{"compound": "Ga3AlN4", "space_group": "R-3m", "system": "-0.75% biaxial strain in the (0001) plane", "method": "rVV10", "electron effective mass [electron masses]": 0.26}
{"compound": "ordered Ge₀.₂₅Si₀.₇₅C", "space_group": "Pmm2, no. 25", "method": "PET-MAD-S 1.6 (machine-learned potential)", "lowest optical phonon at the zone centre (negative if imaginary) [cm⁻¹]": 215.6}
{"compound": "trinickel nitride (Ni₃N)", "space_group": "P6₃22, no. 182", "method": "AM05", "density of states within about 0.2 eV of the Fermi level [states/eV per atom]": 0.598}
{"compound": "trigonal dilithium hexafluorozirconate", "system": "-1% biaxial strain in the (0001) plane", "method": "PBE0@PBE", "calculated smallest direct gap [eV]": 10.46}
{"compound": "SnZnSe2", "system": "sheet", "method": "r²SCAN", "remark": "doubtful", "electron affinity [eV]": 3.94}
{"compound": "CdMgSSe", "space_group": "P3m1, no. 156", "system": "at 4 GPa", "method": "PET-OMAD-S (machine-learned potential)", "volume [Å³ per atom]": 23.7}
{"compound": "Sb₂GaP₂As", "space_group": "P3m1, no. 156", "system": "on the lattice of In2GaP2As", "method": "GGA-PBEsol", "density of states within about 0.2 eV of the Fermi level [states/eV per atom]": 0.487}
{"compound": "KFeF3", "space_group": "P4/mmm", "method": "optB88-vdW", "density of states within about 0.4 eV of the Fermi level [states/eV per atom]": 0.688, "largest spin moment on one atom [μB]": 3.618, "measured": "KFeF3 (perovskite, Pm-3m): ordered moment = 4.4 μB (for Fe, neutron diffraction)"}
{"compound": "rock-salt VO", "space_group": "Fm-3m", "system": "+1.5% biaxial strain in the (110) plane", "method": "GGA-PBEsol", "volume [Å³ per atom]": 9.3, "measured": "unstrained VO (Fm-3m): volume = 8.57 Å³/atom (diffraction)"}
{"compound": "cubic perovskite barium titanium oxide", "system": "+1.2% biaxial strain in the (111) plane", "method": "GGA-PBE", "energy relative to the unstrained cell [meV/atom]": 3.838, "mean in-plane stress, positive in tension [GPa]": 4.162}
{"compound": "Al₃V₃N₈", "space_group": "P6̄, no. 174", "system": "-1.6% uniaxial strain along [1-100]", "method": "GGA-PBEsol", "lattice constant c [Å]": 3.124, "density [g/cm³]": 3.321, "mean distance to the nearest neighbour [Å]": 1.774, "shortest distance from N to its first shell of neighbours [Å]": 1.726, "longest distance from N to its first shell of neighbours [Å]": 1.925, "mean transverse strain [%]": 0.584}
{"compound": "Sc3In2AlN6", "space_group": "Cm", "method": "GGA-PBEsol", "lattice constant a [Å]": 10.43, "lattice constant b [Å]": 3.174, "lattice constant c [Å]": 9.015, "density [g/cm³]": 5.852, "mean distance to the nearest neighbour [Å]": 2.168, "β of the conventional cell [°]": 115.3}